Computed values

We ran DFT (PBEsol) on Cr₃VAl₄ in P4/mmm, #123 and found that its atomic volume is 13.6 Å³/atom.
We ran r2SCAN meta-GGA on strontium trisulfide (SrS₃) in Aea2, #41 (+1.2% biaxial strain in the (001) plane) (remark: doubtful: two programs disagree under PBEsol) and found that its CBM effective mass is 0.89 mₑ.
When C28H18N6 (P-1) is measured, the volume is 10.11 Å³/atom (273 K, diffraction). We ran HSE06+D3 on C28H18N6 in P-1 and found that its atomic volume is 9.9 Å³/atom.
When HgMg₄Se₂Te₃ in R3m, #160 (+1.6% uniaxial strain along [11-20], other dimensions held) is calculated with AM05, the CBM effective mass is 0.13 mₑ.
We ran WC on Pb2AlTaO6 in Fm-3m and found that its harmonic average of the effective mass of holes over crystal directions is 0.429 mₑ.
When SbScO₃ in R3m, #160 is calculated with DFT (PBEsol), the refractive index n (λ = 193 nm) is 1.834, the optical constant k at λ = 193 nm is 1.502, the static refractive index n(0) averaged over directions is 2.207 and the ne − no is -0.132.
In experiments on Bi2Te3 (R-3m) at ambient pressure, the volume is 33.95 Å³/atom (diffraction). When bismuth(III) telluride (Bi₂Te₃) in R3̄m, #166 (at 2 GPa) is calculated with vdW-DF, the atomic volume is 35.3 Å³/atom.
When CoSnTe in P2₁/c, #14 (on the lattice of RhSnTe) is calculated with DFT (PBEsol), the reflectance at 589 nm is 55.05 %, the refractive index n (λ = 589 nm) is 4.242, the optical constant k at λ = 589 nm is 3.204, the refractive index n (λ = 193 nm) is 0.961 and the optical constant k at λ = 193 nm is 2.095.
We ran evGW0@r²SCAN on C₁₀H₆S₂ in P1̄, #2 and found that its calculated band-gap energy is 4.76 eV.
We ran r²SCAN+rVV10 on ZrSnPt₂Se₈ in Pm, #6 and found that its density is 7.105 g cm⁻³ and its average distance from each atom to its closest neighbor is 2.568 Å.
When inverse Heusler Fe2CoSi in F-43m is calculated with HSE06 hybrid DFT, the calculated band-gap energy is 0.00 eV.
When ScAgHfSe₄ in Imma, #74 is calculated with r2SCAN meta-GGA, the CBM effective mass is 0.29 mₑ.
When PbCo₂F₆ in P3̄1m, #162 is calculated with r²SCAN+SOC, the largest on-site spin moment is 2.758 μB and the max. abs. orbital moment on a single atom is 0.088 μB.
We ran optB88-vdW on Pd₃Si₄ in R3̄m, #166 (remark: doubtful: it includes the strain energy of another functional's geometry) and found that its formation energy from the elements is -0.21 eV/atom.
Measurements on PbS (Fm-3m) find an electron mass of 0.1 m_e. We ran mBEEF on PbS in Cmcm and found that its CBM effective mass is 0.25 mₑ.
We ran SOGGA11 on Chevrel-phase UMo₆S₈ (remark: doubtful: it includes the strain energy of another functional's geometry) and found that its formation energy from the elements is -0.72 eV/atom.
When In3AsSb2 in P-3m1 (P3m1 order with 33% unlike pairs) is calculated with MACE-MPA-0 (machine-learned potential) (remark: doubtful: a label or description may not fit the structure that was computed), the atomic volume is 26.9 Å³/atom.
We ran revTPSS on Hg₆S₂SeTe₃ in C2/m, #12 (on the lattice of Pb6S2SeTe3) and found that its density of states within about 0.4 eV of the Fermi energy is 0.539 states/eV per atom.
We ran mTASK on HgZn₆Te₇ in R3m, #160 and found that its harmonic average of the effective mass of holes over crystal directions is 0.324 mₑ.
When MgLi4P2 in P42/mnm is calculated with r2SCAN meta-GGA, the CBM effective mass is 0.52 mₑ.
We ran r2SCAN meta-GGA on Sc5AsTe4 in Immm and found that its density of states within about 0.2 eV of the Fermi energy is 0.706 states/eV per atom.
We ran r²SCAN+rVV10 on NbW4Cr5 in P4/mmm (remark: doubtful: the cells may be in different spin or electronic states, so their differences needn't come from the stated change) and found that its formation energy from the elements is 0.14 eV/atom.
When ordered InAs₀.₂₅Sb₀.₇₅ in Amm2, #38 is calculated with HSE06 hybrid DFT, the calculated band-gap energy is 0.00 eV.
Measurements on SnF4 (I4/mmm) find a volume of 13.01 Å³/atom (diffraction). We ran PET-OMat-S+D3(BJ) (machine-learned potential) on tin tetrafluoride (SnF₄) in C2/c, #15 and found that its atomic volume is 12.2 Å³/atom.
When Au₄AgSb in C2/m, #12 is calculated with PET-MAD-S 1.6 (machine-learned potential) (remark: doubtful: it relaxed to a cell whose proportions differ from the given one's by over 8%), the formation energy from the elements is 0.06 eV/atom.
We ran PET-OMAD-S (machine-learned potential) on PbCdSnS₃ in P3m1, #156 and found that its min. optical phonon freq. at Γ (imag. as negative) is 53.08 1/cm.
We ran vdW-DF-cx on MgCoIrSn in F4̄3m, #216 and found that its magnetization M is 0.06 μB per atom.
When V₆GaPt in Pm3̄, #200 is calculated with MACE-MPA-0 (machine-learned potential), the min. optical phonon freq. at Γ (imag. as negative) is 86.53 1/cm.
As measured, C6H10N2O4 (Ibam) at ambient pressure has a volume of 8.17 Å³/atom (293 K, diffraction). When C₆H₁₀N₂O₄ in Ibam, #72 (at 4.5 GPa) is calculated with rVV10, the atomic volume is 7.1 Å³/atom.
When Po₃AsP in P2/c, #13 is calculated with rev-vdW-DF2, the atomic volume is 29.6 Å³/atom.
When In₂Se₃S₂ in Cm, #8 is calculated with DFT (PBEsol) (remark: without LO-TO splitting), the highest Γ-point phonon frequency is 313 1/cm.
We ran DFT (PBEsol) on FeCo₃Pd in P1, #1 (Cm order) and found that its density of states within about 0.4 eV of the Fermi energy is 1.097 states/eV per atom, its spin polarisation in the vicinity of the Fermi level is -55.22 % and its largest on-site spin moment is 2.618 μB.